DFT results

At the DFT-PBEsol level, gallium oxide (Ga2O3) [R-3, no. 148] (uniaxial strain ∥ [0001]: +1.2%) shows a volume per atom of 10.3 Å³/atom. In the lab, unstrained Ga2O3 (C2/m) shows a volume of 10.44 Å³/atom (273 K, diffraction).
At the DFT-PBEsol level, GePd6Si2 [P-62m, no. 189] (uniaxial strain ∥ [11-20]: +1.5%) shows a volume per atom of 14.2 Å³/atom.
At the MACE-MPA-0 (machine-learned potential) level, BiAsO4 [I41/a] shows a volume per atom of 13.2 Å³/atom. When it is measured, the volume is 12.58 Å³/atom (diffraction).
At the rigid-ion Morse (force field) level, ilmenite zinc metastannate (biaxially strained by +0.5% in the (10-10) plane) shows a volume per atom of 11.3 Å³/atom.